Computed values

Crystal, Space group, Case, Method, Remark, Static dielectric constant, expt.
FeAsS, P21/c, -3% biaxial strain in the (100) plane, DFT (PBE), doubtful, 34.9, -
TiO2-II, Pbcn, -3% biaxial strain in the (010) plane, DFT (PBE), -, 51.8, "unstrained TiO2 (rutile, P42/mnm): static permittivity = 85 (ceramic)"
cubic perovskite RbZnF₃, "Pm-3m, #221", applied [110]–[001] shear of +0.75%, DFT (PBEsol), -, 8.1, -
3C-SiC, F-43m, -, PW91, -, 10.3, "static permittivity = 9.7 (3C, 300 K)"
rock-salt CsCl, -, uniaxial [110] strain of -1%, DFT (PBEsol), -, 6.0, unstrained CsCl (Pm-3m): static permittivity = 7.2
rhombohedral CaSrNF, "R3m, #160", -, DFT (PBEsol), -, 21.3, -
tetragonal NaLuO₂, "I4₁/amd, #141", +0.75% biaxial strain parallel to (001), DFT (PBE), -, 21.9, -
orthorhombic ordered Ge₀.₅Si₀.₅O₂, "Cmmm, #65", uniaxial [100] strain of -2.4%, DFT (PBEsol), -, 12.3, -
Sc4InAlN6, C2/m, -, DFT (PBE), doubtful, 50.9, -
RbAuSe, Cmcm, +0.8% biaxial strain in the (100) plane, DFT (PBEsol), -, 9.3, -
tetragonal B₂S₂Te, "I4₁md, #109", under 4.5 GPa pressure, DFT (PBE), -, 9.6, -
InAl3O6, R3, +1% biaxial strain in the (0001) plane, DFT (PBEsol), -, 12.2, -